First-principles data

rhombohedral GePBr₇ [R3m]; HSE; theoretical bandgap energy: 2.8 eV
trigonal Pb₃Po₂Se [P3̄m1], start: r²SCAN; GW (G0W0 from r2SCAN); theoretical bandgap energy: 0.8 eV
Ba2CaMoO6 [Fm-3m]; DD-r2SCANH with spin-orbit coupling; theoretical bandgap energy: 4.3 eV
triclinic thallium molybdate [P1̄]; HSE; theoretical bandgap energy: 4.2 eV
TiOF2 [P4/mmm]; HSE; theoretical bandgap energy: 3.8 eV [measured: TiOF2 (cubic, Pm-3m): band gap 2.97 eV (powder, UV-Vis diffuse reflectance)]
PbSb2O6-type calcium metaantimonate [P3̄1m]; HSE; theoretical bandgap energy: 4.8 eV [measured: band gap 5.0 eV (powder, optical)]
tetragonal carbon tetraiodide [I4̄2m]; HSE; theoretical bandgap energy: 1.8 eV
orthorhombic La₃AlP [Cmcm]; r²SCAN; theoretical bandgap energy: 0.0 eV
Tl2SnP2S6 [P-3]; HSE; theoretical bandgap energy: 1.1 eV
rhombohedral RbLuS₂ [R3̄m]; HSE; theoretical bandgap energy: 3.3 eV [measured: RbLuS2 (R-3m): optical gap 4.0 eV (at room temperature, from photoluminescence excitation spectra, on an Eu-doped single crystal)]
vacancy-ordered double perovskite cesium tellurium iodide; G0W0 with spin-orbit coupling; theoretical bandgap energy: 2.0 eV [measured: optical gap 1.52 eV (optical)]
LiBaBi [Pnma]; HSE06+D3; theoretical bandgap energy: 0.8 eV
trigonal Li₃ScAs₂ [P3̄m1]; HSE; theoretical bandgap energy: 0.3 eV
Ca2AsH [Cmcm]; HSE; theoretical bandgap energy: 1.8 eV
cubic CrGa₄ [Im3̄m]; r²SCAN; theoretical bandgap energy: 0.0 eV
Tl2Si2O7 [C2/m]; HSE; theoretical bandgap energy: 2.7 eV